Computed values

Calculations on TiAu2Cd (Fm-3m) with r2SCAN yield an E_f of -0.3 eV per atom.
Calculations on cesium lithium molybdenum phosphide (CsLiMoP2) (I-4m2) with r2SCAN yield a calculated bandgap energy of 0.0 eV.
With r2SCAN, we obtain for yttrium osmium phosphide (YOsP) (Pnma) an E_f of -0.9 eV per atom.
With r²SCAN+rVV10, we obtain for CdPoO3 (Cc) a shear modulus of elasticity of 19.9 GPa and a Young's modulus of 54.5 GPa.
Calculations on K3Cr4F12 (Pmm2) with r²SCAN+U yield a ρ_calc of 3.36 g/cc and an energy above the convex hull of competing phases of 27 meV/atom.
With r2SCAN, we obtain for barium palladium tungsten oxide (Ba2PdWO6) (Fm-3m) an average volume per atom of 14 Å^3/atom.
With r²SCAN+rVV10, we obtain for cesium sodium thallium fluoride (Cs2NaTlF6) (Fm-3m) a net spin moment of 0.0 μ_B/atom.
With AFQMC on cohesion (with the RPA's size correction), we obtain for aluminum antimonate (Cmmm) a cohesive energy from auxiliary-field quantum Monte Carlo of 5.23 eV per atom and a fraction of the cohesive energy due to electron correlation of 42 %.
When SnF4 (I4/mmm) is measured, the formation enthalpy is -1188 kJ/mol, or -2.463 eV/atom (298.15 K). Calculations on tin(IV) fluoride (I4/mmm) with PBE yield an E_f of -2.4 eV per atom.
With r2SCAN, we obtain for the Zr-Fe-Co compound ZrFe2Co3 (P6/mmm) a ρ_calc of 7.88 g/cc, an energy above the convex hull of competing phases of 117 meV/atom, a cohesive energy of 5.00 eV per atom and a N(EF) of 0.54 per eV per atom.
With PBE, we obtain for Cs2PtCr2S4 (Fmmm) an E_f of -0.8 eV per atom.
Experimentally, SnO2 (tetragonal, P42/mnm) has a formation enthalpy of -580.7 kJ/mol (298 K). Calculations on pyrite-type tin dioxide with HSE06 yield an E_f of -1.6 eV per atom.
With r²SCAN+U fit to orders, Monte Carlo, we obtain for manganese gallium oxide (MnGa4O8) (C2/m) a Curie temperature from energy mapping of 22 K.
Calculations on Sb4H3Cl9 (Pm) with r²SCAN+D4 yield an average volume per atom of 28 Å^3/atom.
Calculations on the Dy-Tl compound Dy5Tl4 (P6_3/mcm) with PBE yield a ρ_calc of 10.69 g/cc, an energy above the convex hull of competing phases of -3 meV/atom and a N(EF) of 0.79 per eV per atom.
As measured, In2Te3 (F-43m) has a volume of 35.18 Å³/atom (diffraction). With r²SCAN+rVV10, we obtain for indium(III) telluride (Cc) an average volume per atom of 36 Å^3/atom.
With r2SCAN, we obtain for Hg2Sb2O7 (Fd-3m) an E_f of -1.2 eV per atom.
Calculations on PbZrO3 (R3c) with PBE yield a net spin moment of 0.0 μ_B/atom.
With PBE, we obtain for rubidium manganese fluoride (Rb2MnF5) (P4/mmm) an E_f of -2.7 eV per atom.
With r2SCAN, we obtain for Fe2SeS3 (R-3) a net spin moment of 0.0 μ_B/atom.
Calculations on lead gold oxide (PbAu2O4) (I4_1/a) with r²SCAN+rVV10 yield a shear modulus of elasticity of 36 GPa and a Young's modulus of 97 GPa.
With PBE, we obtain for the U-Pd-Al compound UPd2Al3 (P6/mmm) an average volume per atom of 18 Å^3/atom.
Measurements on LiCoF4 (P21/c) find an ordered moment of 3.62 μB (for Co, at 2 K, by neutron diffraction, on a powder). Calculations on LiCoF4 (P21/c) with r²SCAN+U yield a largest atomic magnetic moment of 3.09 μ_B, a Js of 0.00 T and an E(lowest non-FM order) − E(FM) of -28 meV per magnetic atom.
Calculations on Bi8Te9 (R-3m) with PBE yield a ρ_calc of 7.56 g/cc, an energy above the convex hull of competing phases of 3 meV/atom, a cohesive energy of 2.68 eV per atom and a N(EF) of 0.03 per eV per atom.
With LDA linear response, mean field, we obtain for the Y-Fe-Co compound YFe2Co3 (P6/mmm) (transition: Curie) a TC^MFA (linear response) of 1600 K.
With r²SCAN+rVV10, we obtain for thallium silver telluride (TlAgTe) (Pnma) a shear modulus of elasticity of 12 GPa and a Young's modulus of 33 GPa.
With r2SCAN, we obtain for Ba3Fe2O5Te (P4/mmm) an average volume per atom of 18 Å^3/atom.
With HSE06, we obtain for Pb2TeBr2 (P-3m1) a calculated bandgap energy of 2.2 eV.
Calculations on CuZrTe2Cl6 (P-1) with HSE06 yield a calculated minimum direct band gap of 1.56 eV.
With r²SCAN+rVV10, we obtain for EuBi3O4Br4 (P4mm) an average volume per atom of 21 Å^3/atom.
With HSE06, we obtain for cesium yttrium beryllium selenide (CsYBeSe3) (Cmcm) a calculated bandgap energy of 3.0 eV.
With HSE06, we obtain for rubidium lutetium scandium oxide (RbLu2ScO5) (P-6m2) a calculated minimum direct band gap of 4.96 eV.